DFT results

According to PBEsol, AcHgO₆I [P312] (under biaxial strain of -1.5% in the (0001) plane) has a theoretical VBM–CBM gap of 1.54 eV. At the r²SCAN level, AlIn₃N₂PAs [P1] shows a theoretical VBM–CBM gap of 0.49 eV. According to PBEsol, CsRhS2 [Immm] has a theoretical VBM–CBM gap of 0.00 eV. At the TM level, AgZnAlTe₃ [Cm] shows a theoretical VBM–CBM gap of 0.87 eV. According to revTPSS, MoWS₆ [C2/m] has a theoretical VBM–CBM gap of 0.00 eV. At the HSE06 level, Mg₂Cd₃SSe₄ [R3m] (under biaxial strain of -0.75% in the (0001) plane) shows a theoretical VBM–CBM gap of 2.02 eV. According to HSE06, ScLiO₂ [P6₃/mmc] has a theoretical VBM–CBM gap of 5.32 eV. At the r²SCAN level, K₃ScCl₆ [R3̄] (uniaxially strained by +1.6% along [0001]) shows a theoretical VBM–CBM gap of 4.67 eV. According to PBEsol, SrZrRhAl [F4̄3m] has a theoretical VBM–CBM gap of 0.47 eV. According to LDA, Mo₄Se₇S [Cm] has a theoretical VBM–CBM gap of 0.00 eV. At the HISS level, SrCa₅O₆ [C2/m] (under biaxial strain of -0.5% in the (001) plane) shows a theoretical VBM–CBM gap of 6.04 eV. According to r²SCAN, La2NiGa [P4/mmm] has a theoretical VBM–CBM gap of 0.00 eV. At the GW (G0W0@HSE06) level, BSi2As [I-42d] (-0.75% biaxial strain in the (001) plane) (remark: doubtful) shows a theoretical VBM–CBM gap of 0.76 eV. At the BLYP level, InGaAlN₃ [P3m1] (under biaxial strain of -1% in the (112̄0) plane) shows a theoretical VBM–CBM gap of 0.96 eV. According to HISS+SOC, W₄STe₇ [P3m1] (remark: doubtful: the gap is so narrow that the bands may be crossed or inverted) has a theoretical VBM–CBM gap of 0.06 eV. According to DD-PBE0, 4H-SnS₂ has a theoretical VBM–CBM gap of 2.22 eV. In experiments on SnS2 (P63mc), the band gap is 2.22 eV (4-layer polytype, optical absorption).